Computed values

AlNb2C MAX phase, substitutional Sn impurity at the Al site, 5.56% Sn by DFT (PBEsol) => density of states within about 0.4 eV of the Fermi level 0.360 states/eV per atom
Zn4NiRh3 (P4/mmm), substitutional Ag impurity at the Rh site (8-fold site), 1 in 12 by HSE03 (remark: doubtful) => density of states within about 0.4 eV of the Fermi level 0.328 states/eV per atom
Al8Fe4Sc (I4/mmm) by r²SCAN+rVV10 => density of states within about 0.4 eV of the Fermi level 0.469 states/eV per atom, spin polarisation near the Fermi level -35.05 %, largest spin moment on one atom 1.956 μB; vs measured: ordered moment 1.19 μB (single crystal, for Fe, 8 K, single-crystal neutron diffraction)
A15 V3Sn (Pm-3n), Mo substituting for V, 4.17% Mo by r2SCAN meta-GGA => density of states within about 0.4 eV of the Fermi level 1.208 states/eV per atom